Simulation summary

Task: estimate the PBE result for orthorhombic WHfO4 (space group Cmmm).
Answer: mass density 9.643 g/cm^3, mean NN distance 2.042 Å, length of lattice vector a 6.830 Å, unit cell dimension b 6.993 Å, c 3.074 Å and average nearest-neighbor distance at the 6-coordinate Hf site 2.092 Å

Q: What does LDA give for InGa2AlSb4 (space group Cm)?
A: The mass density is 5.417 g/cm^3, the mean NN distance is 2.649 Å, the length of lattice vector a is 16.21 Å, the unit cell dimension b is 4.352 Å, the c is 7.543 Å and the interaxial angle β in the conventional cell is 117.7 deg.

Q: What does PBE+D3(BJ) give for Ni2SSe (space group P4mm)?
A: The mass density is 5.759 g/cm^3, the mean NN distance is 2.233 Å, the length of lattice vector a is 3.740 Å, the c is 4.708 Å and the average nearest-neighbor distance at the 8-coordinate Ni site is 2.456 Å.

Q: What does PBEsol give for orthorhombic ordered PbGe0.5Si0.5 (space group C222)?
A: The mass density is 8.848 g/cm^3, the mean NN distance is 2.871 Å, the length of lattice vector a is 3.119 Å, the unit cell dimension b is 7.872 Å, the c is 7.873 Å and the average nearest-neighbor distance at the 6-coordinate Pb site is 2.967 Å.

Task: estimate the PBE result for rhombohedral WSiC2 (space group R3m).
Answer: mass density 8.328 g/cm^3, mean NN distance 1.938 Å, length of lattice vector a 3.109 Å, c 16.86 Å and average nearest-neighbor distance at the 4-coordinate W site 2.063 Å

Task: estimate the PBE result for cubic RbKCa2F6 (space group Fm-3m).
Answer: mass density 2.919 g/cm^3, mean NN distance 2.432 Å, length of lattice vector a 8.985 Å and average nearest-neighbor distance at the 6-coordinate Ca site 2.246 Å

Q: What does PBEsol give for PtGaAl (space group R-3m)?
A: The mass density is 9.360 g/cm^3, the mean NN distance is 2.544 Å, the length of lattice vector a is 4.183 Å, the c is 20.49 Å and the average nearest-neighbor distance at the 8-coordinate Pt site is 2.562 Å.

Q: What does PBE give for trigonal FeCo2Ni (space group P3m1)?
A: The mass density is 8.725 g/cm^3, the mean NN distance is 2.470 Å, the length of lattice vector a is 2.496 Å, the c is 8.199 Å and the average nearest-neighbor distance at the 12-coordinate Fe site is 2.517 Å.

Task: estimate the PBEsol result for orthorhombic Ag5CuIn2 (space group Pmm2).
Answer: mass density 10.11 g/cm^3, mean NN distance 2.845 Å, length of lattice vector a 4.678 Å, unit cell dimension b 5.772 Å, c 5.062 Å and average nearest-neighbor distance at the 12-coordinate In site 2.896 Å

Q: What does PBEsol give for tetragonal Ba3Zr3Sn2C2 (space group P-4m2)?
A: The mass density is 6.330 g/cm^3, the mean NN distance is 2.611 Å, the length of lattice vector a is 4.891 Å, the c is 10.39 Å and the average nearest-neighbor distance at the 2-coordinate Ba site is 2.701 Å.

Q: What does PBE+D3(BJ) give for monoclinic Cd2ZnCl6 (space group C2/m)?
A: The mass density is 3.886 g/cm^3, the mean NN distance is 2.524 Å, the length of lattice vector a is 6.513 Å, the unit cell dimension b is 11.29 Å, the c is 6.234 Å and the interaxial angle β in the conventional cell is 110.3 deg.

Task: estimate the PBEsol result for trigonal InGaNAs (space group P3m1).
Answer: mass density 6.023 g/cm^3, mean NN distance 2.181 Å, length of lattice vector a 3.744 Å, c 18.64 Å and average nearest-neighbor distance at the 4-coordinate N site 2.172 Å

Measurements on YTaO4 (P2/c) find a = 5.109, c = 5.296 Å (powder, synchrotron X-ray diffraction, on the paper's own axes). Measurements on YTaO4 (M' monoclinic, P2/c) find a density of 7.55 g/cm³ (lightly doped phosphor).
Task: estimate the PBEsol result for M'-YTaO4 (space group P2/c).
Answer: mass density 7.661 g/cm^3, mean NN distance 1.977 Å, length of lattice vector a 5.100 Å, unit cell dimension b 5.412 Å, c 5.281 Å and interaxial angle β in the conventional cell 96.72 deg

Q: What does PBEsol give for cubic AuInV4Se8 (space group F-43m)?
A: The mass density is 6.311 g/cm^3, the mean NN distance is 2.515 Å, the length of lattice vector a is 10.65 Å and the average nearest-neighbor distance at the 6-coordinate V site is 2.544 Å.

Task: estimate the PBEsol result for monoclinic Hf2Zr2NbN5 (space group Cm).
Answer: mass density 10.28 g/cm^3, mean NN distance 2.218 Å, length of lattice vector a 10.05 Å, unit cell dimension b 4.488 Å, c 7.103 Å and interaxial angle β in the conventional cell 134.9 deg

In the lab, RhSe2 (pyrite, Pa-3) shows a density of 8.012 g/cm³ (powder, X-ray density).
Q: What does PBE+D3(BJ) give for trigonal rhodium diselenide (space group P-3m1)?
A: The mass density is 7.651 g/cm^3, the mean NN distance is 2.485 Å, the length of lattice vector a is 3.634 Å, the c is 4.950 Å and the shortest Rh–X distance (X any atom) is 2.485 Å.

Task: estimate the PBEsol result for rhombohedral Al2SbCl (space group R-3m).
Answer: mass density 3.774 g/cm^3, mean NN distance 2.825 Å, length of lattice vector a 4.136 Å, c 18.81 Å and average nearest-neighbor distance at the 6-coordinate Al site 2.859 Å

When RbI (cubic, Fm-3m) is measured, the density is 3.55 g/cm³ (298 K).
Task: estimate the r2SCAN result for CsCl-type RbI (space group Pm-3m).
Answer: mass density 4.048 g/cm^3, mean NN distance 3.839 Å, length of lattice vector a 4.433 Å and average nearest-neighbor distance at the 8-coordinate Rb site 3.839 Å

When CdSnO3 (perovskite type, Pnma) is measured, the density is 7.615 g/cm³ (X-ray cell volume).
Q: What does PBEsol give for CdSnO3 (space group R32)?
A: The mass density is 7.150 g/cm^3, the mean NN distance is 2.115 Å, the length of lattice vector a is 5.581 Å, the c is 14.42 Å and the average nearest-neighbor distance at the 6-coordinate Cd site is 2.331 Å.

Task: estimate the PBEsol result for trigonal MgMnO2 (space group P3m1).
Answer: mass density 3.670 g/cm^3, mean NN distance 2.003 Å, length of lattice vector a 3.279 Å, c 16.22 Å and average nearest-neighbor distance at the 4-coordinate Mn site 2.038 Å

Q: What does PBE give for rhombohedral ordered InTe0.5S0.5 (space group R-3m)?
A: The mass density is 6.024 g/cm^3, the mean NN distance is 2.947 Å, the length of lattice vector a is 4.245 Å, the c is 20.63 Å and the average nearest-neighbor distance at the 6-coordinate In site is 2.997 Å.

Q: What does r2SCAN give for monoclinic SbNb2AsO10 (space group Pm)?
A: The mass density is 4.965 g/cm^3, the mean NN distance is 1.864 Å, the length of lattice vector a is 3.855 Å, the unit cell dimension b is 3.729 Å, the c is 12.63 Å and the interaxial angle β in the conventional cell is 92.05 deg.

Q: What does PBE give for orthorhombic BaPbTi2O6 (space group Pmm2)?
A: The mass density is 6.346 g/cm^3, the mean NN distance is 2.026 Å, the length of lattice vector a is 3.907 Å, the unit cell dimension b is 7.800 Å, the c is 4.605 Å and the average nearest-neighbor distance at the 8-coordinate Ba site is 2.794 Å.

Q: What does PBEsol give for PtPdGeSi (space group Pmn21)?
A: The mass density is 10.86 g/cm^3, the mean NN distance is 2.448 Å, the length of lattice vector a is 3.581 Å, the unit cell dimension b is 5.696 Å, the c is 6.033 Å and the average nearest-neighbor distance at the 10-coordinate Pd site is 2.696 Å.

Task: estimate the PBE result for cubic CsW2N6 (space group Fd-3m).
Answer: mass density 6.257 g/cm^3, mean NN distance 2.148 Å, length of lattice vector a 10.75 Å and average nearest-neighbor distance at the 2-coordinate N site 1.985 Å

Q: What does PBE give for tetragonal InGaY2N4 (space group P-42m)?
A: The mass density is 5.413 g/cm^3, the mean NN distance is 2.112 Å, the length of lattice vector a is 5.086 Å, the c is 4.962 Å and the average nearest-neighbor distance at the 4-coordinate Y site is 2.245 Å.

Task: estimate the r2SCAN result for orthorhombic B3Al2Sb5 (space group Imm2).
Answer: mass density 5.182 g/cm^3, mean NN distance 2.359 Å, length of lattice vector a 3.942 Å, unit cell dimension b 20.22 Å, c 5.588 Å and average nearest-neighbor distance at the 4-coordinate B site 2.332 Å

Q: What does PBEsol give for Pb2TiMoO6 (space group I4/m)?
A: The mass density is 8.839 g/cm^3, the mean NN distance is 2.122 Å, the length of lattice vector a is 5.577 Å, the c is 7.903 Å and the average nearest-neighbor distance at the 12-coordinate Pb site is 2.791 Å.

Task: estimate the PBEsol result for rhombohedral Cd3InScO6 (space group R3m).
Answer: mass density 6.098 g/cm^3, mean NN distance 2.155 Å, length of lattice vector a 3.520 Å, c 45.15 Å and average nearest-neighbor distance at the 6-coordinate Sc site 2.226 Å

Measurements on RbNiP3O9 (R3) find a = 10.161, c = 7.138 Å (rhombohedral).
Q: What does PBE give for RbNiP3O9 (space group R3)?
A: The mass density is 2.858 g/cm^3, the mean NN distance is 1.669 Å, the length of lattice vector a is 10.28 Å, the c is 7.258 Å and the average nearest-neighbor distance at the 9-coordinate Rb site is 3.027 Å.

Q: What does PBE give for trigonal MgZn4SnO6 (space group P3m1)?
A: The mass density is 5.218 g/cm^3, the mean NN distance is 2.021 Å, the length of lattice vector a is 3.321 Å, the c is 16.67 Å and the average nearest-neighbor distance at the 4-coordinate Sn site is 2.343 Å.

Task: estimate the PBEsol result for cubic cesium aluminate (space group Fd-3m) ((001)-plane biaxial strain: -1%).
Answer: mass density 4.794 g/cm^3, mean NN distance 2.151 Å, minimum first-shell coordination distance d_min of Al 1.754 Å, maximum distance from Al to its first-shell neighbors 1.754 Å and perpendicular strain ε_⊥ along the (001) normal 1.322 %